SevenNet-l3i5 (machine-learned potential) gives ordered BeS0.5Se0.5 in I-42d, no. 122 a volume of 16 Å³/atom. GFN1-xTB (tight binding) gives rock-salt gallium nitride (-1% [001] uniaxial strain) a volume of 11 Å³/atom. As measured, unstrained GaN (P63mc) has a volume of 11.52 Å³/atom (diffraction). DFT-r2SCAN predicts that PbSiO4 in Cmmm, no. 65 has a volume of 11 Å³/atom. DFT (LDA) predicts that A15 V3Pt (ε_biax = +1.6% in the (001) plane) has a volume of 13 Å³/atom. Experimentally, unstrained V3Pt (Pm-3n) has a volume of 13.95 Å³/atom (diffraction). DFT (LDA) predicts that Cu2SnTe3 in Imm2, no. 44 (ε_biax = +1% in the (010) plane) has a volume of 28 Å³/atom. PET-OMAD-S (machine-learned potential) predicts that Mg2PbS3 in P-3m1, no. 164 (ε_biax = +2% in the (0001) plane) has a volume of 21 Å³/atom. PET-OMAD-S (machine-learned potential) predicts that Ga2AlBP4 in R3m, no. 160 has a volume of 18 Å³/atom. DFT (LDA) predicts that ordered Sc0.5In0.5N in Pmn2_1, no. 31 has a volume of 14 Å³/atom. SG4 gives Sr3ZnIn2 in P4/mmm a volume of 31 Å³/atom. WC gives Zn2Sn in Fm-3m, no. 225 a volume of 21 Å³/atom. DFT-PBEsol gives CuHf2Bi3 in P-4m2 a volume of 23 Å³/atom. DFT-r2SCAN predicts that Zr3Sn in Pm-3m has a volume of 22 Å³/atom. Measurements on Zr3Sn (Pm-3n) find a volume of 22.31 Å³/atom (diffraction). DFT-PBEsol gives NbMo3Pd8 in C2/m, no. 12 a volume of 15 Å³/atom. PET-MAD-S 1.6 (machine-learned potential) gives BN (boron nitride) in F-43m, no. 216 (ε_biax = +0.8% in the (110) plane) a volume of 6 Å³/atom. Experiment gives unstrained BN (F-43m) a volume of 5.91 Å³/atom (diffraction). DFT (LDA) predicts that In3GaP2Sb2 in Cm, no. 8 has a volume of 28 Å³/atom. PET-OMat-S (machine-learned potential) predicts that Cu4SnGeS6 in Cm, no. 8 has a volume of 20 Å³/atom.